Q: What does MACE-MPA-0+D3(BJ) (machine-learned potential) give for Sb4Se3Te3 (space group Pm)?
A: The formation enthalpy is -0.2 eV atom⁻¹.

Q: What does DFT-PBEsol give for SrTiO3 (space group P4mm)?
A: The computed electronic band gap is 1.9 eV.
When SrTiO3 (Pm-3m) is measured, the band gap is 3.2 eV (powder, photoelectrochemical photocurrent spectrum).

Task: estimate the DFT-PBEsol result for tungsten carbide (space group P6_3mc).
Answer: volume 12 Å^3/atom
Experimentally, WC (P-6m2) has a volume of 10.38 Å³/atom (diffraction).

Q: What does PBEsol0 give for Li2ZrWO6 (space group R3)?
A: The computed lowest direct band-gap energy E_dir is 5.171 eV.

Q: What does DFT-PBEsol give for L12 FePd3 (space group Pm-3m) (+2.4% biaxial strain in the (110) plane, other dimensions held)?
A: The mean nearest-neighbour distance is 2.705 Å, the shortest Fe–neighbor distance in the first coordination shell is 2.705 Å and the distance from iron to the furthest atom in its first coordination sphere is 2.770 Å.

Q: What does DFT-PBEsol give for Ba3HfO9Ti2 (space group P4/mmm) (at 6 GPa)?
A: The ΔV/V_0 is -3.127 %.

Q: What does DFT-PBEsol give for C2GeSi2Sn (space group P3m1)?
A: The volume is 15 Å^3/atom.

Task: estimate the r²SCAN+rVV10 result for BST50 (space group Amm2).
Answer: electron band mass 0.68 m_e

Task: estimate the revTPSS result for BiIn5Sb4 (space group R3m).
Answer: computed electronic band gap 0.0 eV

Q: What does DFT-PBE give for a nanosheet of molybdenum diselenide?
A: The EA is 3.9 eV.

Q: What does DFT-r2SCAN give for a nanosheet of AsO8PSb2?
A: The computed lowest direct band-gap energy E_dir is 4.210 eV.

Task: estimate the PBE+D4 result for BaCuGaP2 (space group I-4m2) (+2.25% shear strain between [100] and [001]) (remark: doubtful).
Answer: density of states within about 0.2 eV of the Fermi energy 0.093 states/eV per atom

Q: What does DFT-PBE give for 2H-gallium arsenide (-2% biaxial strain in the (10-10) plane) (remark: without LO-TO splitting)?
A: The highest Γ-point phonon frequency is 268 1/cm.
Measurements on GaAs (P63mc) find a highest zone-centre phonon of 267 cm⁻¹ (nanostructure, Raman scattering at room temperature).

Task: estimate the LDA (VWN) result for MnNbO4 (space group Cmmm) (remark: not the ground state).
Answer: net spin moment 0.7 μ_B/atom

Task: estimate the PET-OMat-S (machine-learned potential) result for HfO5W (space group Pm) (+3% biaxial strain in the (100) plane, other dimensions held).
Answer: strain energy E_s 27.32 meV atom⁻¹ and average in-plane normal stress (+ tensile, − compressive) 9.809 GPa

Task: estimate the PBE+U result for CuFeGe2O6 (space group C222).
Answer: formation enthalpy -1.7 eV atom⁻¹

Task: estimate the rev-vdW-DF2 result for HfN2Zr (space group P4/mmm) (on the lattice of HfTiN2).
Answer: density of states within about 0.2 eV of the Fermi energy 0.264 states/eV per atom and ⟨v_F⟩ 11.48 10⁵ m/s

Task: estimate the GFN1-xTB (tight binding) result for wurtzite aluminum arsenide (space group P6_3mc).
Answer: volume 22 Å^3/atom
As measured, AlAs (F-43m) has a volume of 22.67 Å³/atom (diffraction).

Task: estimate the DFT-PBEsol result for hexagonal vanadium diboride.
Answer: density of states within about 0.2 eV of the Fermi energy 0.393 states/eV per atom, ⟨v_F⟩ 5.011 10⁵ m/s, arithmetic mean of the Voigt and Reuss shear moduli 256.9 GPa, Young's modulus (Voigt–Reuss–Hill average) 599.3 GPa, elastic constant C11 713.7 GPa and elastic constant C12 125.1 GPa
As measured, it has a Young's modulus of 510 GPa.

Task: estimate the HSE06@PBE result for Al3B3N5P (space group P-6m2).
Answer: computed electronic band gap 0.5 eV

Q: What does CHGNet 0.3.0 (machine-learned potential) give for Hg2STe (space group P4/mmm) (remark: doubtful: it relaxed to a cell whose proportions differ from the given one's by over 8%)?
A: The minimum optical phonon frequency ω_min at the Γ point (imaginary modes negative) is -142.5 1/cm.

Q: What does DFT-PBE give for RuIr2NbO8 (space group Cmm2)?
A: The density of states within about 0.4 eV of the Fermi energy is 0.432 states/eV per atom, the spin polarization around the Fermi energy is -3.16 % and the largest single-site spin moment (m_max) is 0.329 Bohr magnetons.

Task: estimate the PET-MAD-S 1.6 (machine-learned potential) result for monoclinic LiVO3 (space group C2/c) (+1.5% uniaxial strain along [001]).
Answer: strain energy E_s 0.626 meV atom⁻¹ and σ (uniaxial, tension positive) 1.177 GPa

Task: estimate the DFT (LDA) result for HNiSnSr (space group P4/nmm) (-1.2% biaxial strain in the (100) plane).
Answer: unit cell dimension c 7.815 Å, D_calc 6.210 g/cm^3, mean nearest-neighbour distance 2.444 Å, shortest Ni–neighbor distance in the first coordination shell 2.464 Å, distance from nickel to the furthest atom in its first coordination sphere 2.473 Å and out-of-plane strain ε_⊥ for the (100) orientation 0.712 %